First-principles data

rVV10 run on Pb₂GeO₄ (lead orthogermanate) (space group P1) finished: lowest Γ-point phonon frequency excluding acoustic modes (imaginary reported as negative) = 49.28 1/cm
HSE12s run on SrCO₃ (strontium carbonate) (space group R3m), -1% uniaxial strain parallel to [1-100] finished: cell volume per atom = 12.9 Å³/atom; vs lab value: unstrained SrCO3 (Pnma): volume 12.76 Å³/atom (diffraction)
r2SCAN meta-GGA run on Cd₄ZnTe₅ (space group R3m) finished: effective mass of electrons = 0.10 m_e
DFT (PBEsol) run on ε-triiron nitride (remark: without LO-TO splitting) finished: highest phonon wavenumber at q = 0 (without LO–TO splitting) = 603 1/cm
PET-MAD-S 1.6 (machine-learned potential) run on MgZrZn2 (space group P4/mmm) (remark: without LO-TO splitting) finished: highest phonon wavenumber at q = 0 (without LO–TO splitting) = 231 1/cm
SevenNet-0+D3(BJ) (machine-learned potential) run on Cs2Cd2SSe2 (space group C2/m), +2% biaxial strain in the (100) plane, other dimensions held (remark: without LO-TO splitting) finished: highest phonon wavenumber at q = 0 (without LO–TO splitting) = 279 1/cm
optB86b-vdW run on MgPtO3 (space group R3c) finished: cell volume per atom = 10.7 Å³/atom
r2SCAN+D3(BJ)-ATM run on LaY2O4I (space group P4/mmm) (remark: doubtful) finished: hole effective mass (harmonic mean over directions) = 1.541 m_e
PET-MAD-S 1.6+D3(BJ) (machine-learned potential) run on Po₃SeS₅ (space group P1) finished: polycrystalline transverse sound velocity = 1.475 km/s, elastic-constant Debye temperature T_D = 162.7 K
HSE06 hybrid DFT run on CaHg2Sb2 (space group P-3m1) finished: calculated VBM–CBM gap = 0.00 eV
DFT-LDA run on diamond cubic elemental tin finished: DOS within ~0.2 eV of E_F = 0.062 states/eV per atom
DFT (PBEsol) run on SnSi4Ge (space group Cm) finished: DOS within ~0.4 eV of E_F = 0.144 states/eV per atom, frequency of the highest optical mode at Γ in the computed cell = 461.0 1/cm
rVV10 run on Hf₅C (space group R-3m) finished: bulk modulus B_0 = 120 GPa
TPSSh run on NaCa2InCl6 (space group R3) finished: calculated VBM–CBM gap = 4.40 eV
PET-OMAD-S (machine-learned potential) run on Ta₃Mg (space group P4/mmm), same cell size and shape as Ta₃In (remark: without LO-TO splitting) finished: highest phonon wavenumber at q = 0 (without LO–TO splitting) = 279 1/cm
SCAN run on Y₂ScInN₄ (space group P4mm), (001) biaxial strain, ε = -2% finished: cell volume per atom = 13.1 Å³/atom
HSE06 hybrid DFT run on Ra₂SrSeS₂ (space group C2/c) (remark: doubtful: it includes the strain energy of another functional's geometry) finished: E_mix (ref. Ra₂SrS₃ and Ra₂SrSe₃, both Immm) = 5.959 meV atom⁻¹
DFT-LDA run on KRuF₆ (potassium hexafluororuthenate(V)) (space group R-3) (remark: doubtful: it includes the strain energy of another functional's geometry) finished: formation energy from the elements = -2.27 eV atom⁻¹
SCAN run on TaNb₃B₂C₂ (space group Cm) finished: calculated VBM–CBM gap = 0.00 eV
DFT (PBEsol) run on scheelite-type SrMoO4 (space group I41/a), +3% biaxial strain in the (100) plane finished: lowest Γ-point phonon frequency excluding acoustic modes (imaginary reported as negative) = 86.72 1/cm, average electronic part of the relative permittivity = 3.655, n_avg (long-wavelength limit, mean over directions) = 1.912; vs lab value: unstrained SrMoO4 (I41/a): refractive index 1.91 (at 589 nm)
DFT (PBEsol) run on AlP (space group P42/mnm), -1.5% uniaxial strain along [001] finished: cell volume per atom = 21.3 Å³/atom
r2SCAN+D3(BJ)-ATM run on HgIn₄As₄S (space group R3m) (remark: doubtful: it includes the strain energy of another functional's geometry) finished: formation energy from the elements = -0.36 eV atom⁻¹
HISS+SOC run on In2PtAg (space group P4/mmm) finished: calculated VBM–CBM gap = 0.00 eV
HSE06 hybrid DFT run on Mg₂AgZn₂Hg (space group C2/m) finished: DOS within ~0.2 eV of E_F = 0.232 states/eV per atom